[r2SCAN+SOC] IrLaGe (I4₁md), at the lattice parameters of LaAlGe: N(E) within ~0.2 eV of EF = 0.555 states/eV per atom
[r2SCAN+rVV10] Ge₂Ga₂Te₅ (P3̄m1), biaxially strained by +1% in the (0001) plane (remark: doubtful): N(E) within ~0.2 eV of EF = 0.316 states/eV per atom, ΔE vs. the undeformed cell = 1.576 meV/atom
[DFT (LDA)] CuO (P4₂/mmc): N(E) within ~0.2 eV of EF = 0.559 states/eV per atom, Fermi velocity averaged over the Fermi surface = 2.982 10⁵ m/s
[SCAN] Li2AuGa (F-43m): N(E) within ~0.2 eV of EF = 0.276 states/eV per atom, Fermi velocity averaged over the Fermi surface = 11.00 10⁵ m/s
[rSCAN] Re₂YSiC (Cmcm): N(E) within ~0.2 eV of EF = 0.416 states/eV per atom
[LDA (VWN)] L21 InAu₂Tb: N(E) within ~0.2 eV of EF = 2.659 states/eV per atom, Fermi velocity averaged over the Fermi surface = 1.469 10⁵ m/s, spin polarisation near the Fermi level = -81.86 %, maximum site-projected spin moment = 5.828 Bohr magnetons
[DFT-PBE] Ni₂PdTiSi₄ (Pm): N(E) within ~0.2 eV of EF = 0.572 states/eV per atom
[vdW-DF-cx] Hf5MoC4 (P-3m1), at 8 GPa: N(E) within ~0.2 eV of EF = 0.365 states/eV per atom
[DFT (LDA)] CrCuTe₂ (P4̄m2), uniaxial [100] strain of +1%: N(E) within ~0.2 eV of EF = 0.481 states/eV per atom, spin polarisation near the Fermi level = 99.74 %, maximum site-projected spin moment = 3.531 Bohr magnetons
[rev-vdW-DF2] ZnLi₂ (R3m), at the lattice parameters of Li₂Ag: N(E) within ~0.2 eV of EF = 0.413 states/eV per atom, Fermi velocity averaged over the Fermi surface = 7.803 10⁵ m/s
[DFT-PBEsol] half-Heusler PtMnSb: N(E) within ~0.2 eV of EF = 0.263 states/eV per atom, Fermi velocity averaged over the Fermi surface = 7.795 10⁵ m/s, spin polarisation near the Fermi level = 84.74 %, maximum site-projected spin moment = 3.796 Bohr magnetons [measured: ordered moment = 4.02 μB (for Mn, the spin part alone, by x-ray magnetic circular dichroism)]
[WC] Ag2F3 (R-3c): N(E) within ~0.2 eV of EF = 1.189 states/eV per atom
[DFT-r2SCAN] NbRuBa₂O₆ (P4/mmm), uniaxial [110] strain of +3%, laterally clamped: N(E) within ~0.2 eV of EF = 0.215 states/eV per atom, spin polarisation near the Fermi level = -72.13 %, maximum site-projected spin moment = 0.889 Bohr magnetons, ΔE vs. the undeformed cell = 10.49 meV/atom, longitudinal stress in uniaxial tension (+) or compression (−) = 8.647 GPa
[DFT-PBEsol] Pb₃Sn (Fm3̄m), at the lattice parameters of ZnPb₃: N(E) within ~0.2 eV of EF = 0.574 states/eV per atom
[vdW-DF] InNiCo (P3m1), at the lattice parameters of CoNiGe: N(E) within ~0.2 eV of EF = 0.911 states/eV per atom
[DFT-PBE] AlGaNAs (P3m1): N(E) within ~0.2 eV of EF = 0.136 states/eV per atom
[SCAN] ordered In₁.₅Al₀.₅PBi (R3m): N(E) within ~0.2 eV of EF = 0.138 states/eV per atom
[DFT-PBE] Pd₃Pt (R3̄m): N(E) within ~0.2 eV of EF = 1.932 states/eV per atom, Fermi velocity averaged over the Fermi surface = 3.086 10⁵ m/s
[DFT-PBE] FeMgO₂ (P4/mmm): N(E) within ~0.2 eV of EF = 0.428 states/eV per atom, Fermi velocity averaged over the Fermi surface = 3.954 10⁵ m/s, spin polarisation near the Fermi level = -58.90 %, maximum site-projected spin moment = 2.506 Bohr magnetons
[DFT-r2SCAN] Pt2GeSi (P4/mmm): N(E) within ~0.2 eV of EF = 0.461 states/eV per atom, Fermi velocity averaged over the Fermi surface = 7.101 10⁵ m/s
[DFT-PBE] NbFeBa₂O₆ (P4/mmm), (001) in-plane biaxial strain of +1.5%, no out-of-plane cell relaxation: N(E) within ~0.2 eV of EF = 0.233 states/eV per atom, spin polarisation near the Fermi level = -43.81 %, maximum site-projected spin moment = 3.588 Bohr magnetons
[DFT-PBEsol] C16 NiZr₂ (I4/mcm), uniaxial [100] strain of -4.5%: N(E) within ~0.2 eV of EF = 1.077 states/eV per atom
[DFT-PBE] SiGa (I4̄m2), at the lattice parameters of SiSn: N(E) within ~0.2 eV of EF = 0.584 states/eV per atom, Fermi velocity averaged over the Fermi surface = 9.358 10⁵ m/s
[DFT-PBE] CoMnSb₂As₂ (Pm), under 8 GPa pressure: N(E) within ~0.2 eV of EF = 0.571 states/eV per atom, spin polarisation near the Fermi level = -50.31 %, maximum site-projected spin moment = 0.885 Bohr magnetons